DFT results

crystal  space group  theory  result  experiment
cubic MnCoRhGe  No. 216  r2SCAN meta-GGA  largest atom-resolved magnetic moment 3.53 μ_B; magnetization 1.15 T; magnitude of the spin polarization at the Fermi level 73 %  saturation moment per atom = 1.225 μB (LiMgPdSn-type (Y-type) cubic Heusler, 5 K, vibrating sample magnetometry up to 50 kOe)
tetragonal Pt<sub>2</sub>MnAl  No. 123  r2SCAN meta-GGA  largest atom-resolved magnetic moment 3.97 μ_B; magnetization 0.00 T; magnitude of the spin polarization at the Fermi level 0.0 %; magnetic energy difference ΔE = E<sub>other</sub> − E<sub>FM</sub> (lowest-energy other order) -131 meV per magnetic atom  -